First-principles data

GGA-PBEsol gives GaSb in P4/mmm an energy of formation of 0.10 eV per atom. In experiments on GaSb (F-43m), the formation enthalpy is -41.9 kJ/mol, or -0.217 eV per atom.
HSE06 hybrid DFT gives Mn3GaN in Pm-3m a theoretical band gap of 0.00 eV.
SevenNet-0 (machine-learned potential) gives Sc2Ge2O5 in P-3m1 (remark: doubtful: it includes the strain energy of another functional's geometry) an energy of formation of -2.11 eV per atom.
GGA-PBEsol predicts that Ga3NO3 in P63/m (biaxial ε_∥ = +2.4%, (10-10) plane) has a volume of 13.4 Å³ per atom.
GGA-PBE predicts that HfZr3O8 in Amm2 (remark: doubtful: it includes the strain energy of another functional's geometry) has an energy of formation of -3.41 eV per atom.
PET-OMat-S (machine-learned potential) predicts that Cd6S3SeTe2 in P3m1 has an elastic constant C44 of 13.19 GPa.
HSE06@PBE predicts that Li2GaAlO4 in C2/m (biaxial ε_∥ = +1.5%, (010) plane) has a theoretical smallest direct gap of 6.593 eV.
GGA-PBE predicts that MnCoPt3Pd3 in P-4m2 (uniaxial [001] strain of -2.4%) has a density of states within about 0.2 eV of the Fermi level of 1.163 states/eV per atom, a spin polarisation near the Fermi level of -26.52 %, a largest spin moment on one atom of 3.849 μB, an energy relative to the unstrained cell of 3.461 meV/atom and a uniaxial stress, positive in tension of -2.987 GPa.
DFT-LDA predicts that GaIn2Sb2As in P3m1 has a density of states within about 0.2 eV of the Fermi level of 0.093 states/eV per atom.
DFT-LDA predicts that Sn3S5Se in P3m1 has a hole mass (harmonic mean over directions) of 0.539 m_e.
PET-OMAD-S (machine-learned potential) gives zinc-blende CdTe in F-43m (+1% biaxial strain parallel to (110), zero out-of-plane strain) (remark: without LO-TO splitting) a top optical phonon of 139 cm⁻¹. In experiments on unstrained CdTe (F-43m), the highest zone-centre phonon is 141 cm⁻¹ (Raman scattering).
GGA-PBEsol predicts that BiScO3 in P3m1 has a theoretical band gap of 1.34 eV.
MACE-MPA-0 (machine-learned potential) gives Mg6SeTe5 in P3m1 a bulk modulus of 39 GPa.
GGA-PBEsol gives Cu2AuAg in Pmm2 (+1% biaxial strain parallel to (001), zero out-of-plane strain) a mean distance to the nearest neighbour of 2.708 Å, a shortest distance from Ag to its first shell of neighbours of 2.719 Å and a longest distance from Ag to its first shell of neighbours of 2.783 Å.
GGA-PBE gives NaCl-type HgTe a density of states within about 0.2 eV of the Fermi level of 0.569 states/eV per atom and a mean Fermi velocity of 8.463 10⁵ m/s.
HSE06@PBE gives Zn4S2SeTe in P3m1 (P3m1 order with 10% unlike pairs) a theoretical band gap of 1.05 eV.